Computed values

With r²SCAN, we obtain for Ni3Sb2Se2 (0001) (space group P-3m1, no. 164) (no spin) a WF of 5.35 eV. Calculations on InP containing 1.5×10¹⁴ C atoms/cm³ and strained by +0.6% with VASP (PBEsol) yield an E_B of 32.4 meV, a √⟨r²⟩ of 3.09 nm and a T_freeze-out of 52.4 K. With r2SCAN+rVV10, we obtain for Fe2PdSb2Te4 (space group P21/c, no. 14) a crystallographic density D_x of 7.78 g/cc, an E_hull (compound itself excluded from the hull) of 96 meV/atom, a cohesive energy E_c of 3.43 eV per atom and a Fermi-level density of states of 0.54 per eV per atom. With PBE, we obtain for Ba7Al10 (0001) (space group R-3m, no. 166) a WF of 2.16 eV. Calculations on Pt2Si (space group I4/mmm) with r2SCAN+rVV10 yield a magnetization M of 0.00 Bohr magnetons per atom. With r²SCAN, we obtain for BaPtSi3 (space group I4mm, no. 107) a heat of formation of -0.64 eV per atom. Calculations on CsHS (space group I4/m, no. 87) with r2SCAN+rVV10 yield a crystallographic density D_x of 3.65 g/cc, an E_hull (compound itself excluded from the hull) of -198 meV/atom and a cohesive energy E_c of 3.04 eV per atom. With r2SCAN+rVV10, we obtain for LiBiMgCl6 (space group R3, no. 146) a calculated band gap E_g of 4.07 eV. Calculations on ScZrCu4Sn2 (space group P-6m2, no. 187) with PBE yield a mean atomic volume of 17.2 Å3/atom. With PBE, we obtain for AuBe5-type ZrNi5 (space group F-43m) a mean atomic volume of 12.6 Å3/atom. With PBEsol, harmonic, we obtain for BaMo2As2 (space group Immm, no. 71) a minimum PBEsol ω_opt at Γ (< 0 if imaginary) of 84 cm^-1, an ω_max(Γ) (PBEsol, no NAC) of 296 cm^-1, a PBEsol frequency of the softest cell-doubling mode (negative values denote imaginary modes) of 46 cm^-1, a PBEsol minimum phonon frequency ω_min (negative if imaginary, otherwise set to 0) of 0 cm^-1, an upper edge of the PBEsol phonon spectrum of 300 cm^-1 and an average phonon frequency (PBEsol) of 165 cm^-1. With vdW-DF3-opt2, we obtain for KAs4O6Cl (space group Fmm2, no. 42) a crystallographic density D_x of 2.96 g/cc and an E_hull (compound itself excluded from the hull) of 182 meV/atom. Calculations on NaCuTe (10-12) (space group P63/mmc, no. 194) with r2SCAN+rVV10 yield a surface energy of 0.51 J m⁻². With HSE (33% exact exchange) defect energies in mass action, we obtain for GaP-based alloy (GaAs fraction: 24%, dopant: Zn, doping level: 10^19/cm³, growth temp.: 1000 °C, anion share: 0.8) a base-10 logarithm of the hole concentration per cm³ of 18.98, a log10 dopant solubility [cm^-3] of 19.48 and a thermodynamic supersaturation of -0.237 eV. Calculations on SrGeN2 (space group I-42d, no. 122) with r²SCAN yield a crystallographic density D_x of 5.45 g/cc, an E_hull (compound itself excluded from the hull) of 23 meV/atom and a cohesive energy E_c of 4.52 eV per atom. Calculations on ZrP2O7 (space group Pnnm, no. 58) with r²SCAN yield an ε_STH − ε_VBM of 2.39 eV and an energy gain upon hole self-trapping of 0.89 eV. Calculations on the (100) face of potarite (PdHg) with r²SCAN yield a WF of 4.21 eV. With VASP (PBEsol with hybrid band edges), we obtain for GaAs, doped with 10^17.6 cm⁻³ Be, grown at 600 °C with anion share 1 a base-10 logarithm of the hole concentration per cm³ of 17.54 and a thermodynamic supersaturation of -0.599 eV. With r²SCAN, we obtain for H|Ge1Si1|H at −3% strain with 3.3×10¹² electrons per cm² a band gap change due to the Stark effect of 61 meV, a gate voltage of 1.77 V and a capacitive effective thickness of 1.88 nm. With r²SCAN, we obtain for CsNa2PO4 (space group Cmcm, no. 63) a calculated band gap E_g of 4.47 eV. In experiments on LaS (Fm-3m), the volume is 25.08 Å³/atom (diffraction). Calculations on LaS (space group Pm-3m, no. 221) with r²SCAN yield a mean atomic volume of 23.1 Å3/atom. Calculations on the (001) surface of YPdGe2 (space group Immm) with r²SCAN yield a WF of 3.64 eV. Calculations on NaMgPtSn (space group F-43m, no. 216) with r²SCAN yield a mean atomic volume of 18.3 Å3/atom. With RPBE, we obtain for Ir4In3GaB2 (010) (space group C2, no. 5) a H adsorption energy (RPBE) of -0.16 eV, a S adsorption energy (RPBE) of -0.92 eV and a ΔE_H* − ΔE_S* (RPBE) of 0.76 eV. Calculations on YOI (001) (space group P4/nmm, no. 129) with r2SCAN+D4 yield an IP of 6.58 eV. With LDA, we obtain for SrYPd2 (space group Pmmn) a mean atomic volume of 23.0 Å3/atom. With PBE, we obtain for ScSiTe (010) (space group Cmcm, no. 63) a surface energy of 0.01 J m⁻². With r²SCAN, we obtain for La2Ru2Pb (space group Cmmm, no. 65) (remark: the magnetic order is undecided) a maximum on-site magnetic moment of 0.37 μ_B, a saturation magnetization of 0.00 T, a Fermi-level spin polarization magnitude of 0.0 % and an E(lowest non-FM order) − E(FM) of -2.8 meV per magnetic atom. With RPBE, we obtain for DyPtGe2 (105) (space group Immm, no. 71) a H adsorption energy (RPBE) of 0.01 eV, a ΔE_CH3* (RPBE) of 0.76 eV and a RPBE-calculated ΔE_ads(H) − ΔE_ads(CH3) of -0.74 eV. With r²SCAN, we obtain for ZrSnW2S6 (0001) (space group P63/m, no. 176) (another cut) (remark: may be polar) a surface energy of 0.46 J m⁻². With our DFT code (r2SCAN), we obtain for 4H-SiC:Al,Sn ([Al] = 10^20.1 cm⁻³, [Sn] = 10^19.6 cm⁻³, growth temperature 2000 °C, anion share 0) (remark: in holes, at the solubility limit) a log10 doping limit (cm⁻³) of 20.00. In experiments on SrGaSnH (P3m1), the volume is 22.59 Å³/atom (diffraction). With r²SCAN, we obtain for SrGaSnH (space group P3m1, no. 156) a mean atomic volume of 22.1 Å3/atom.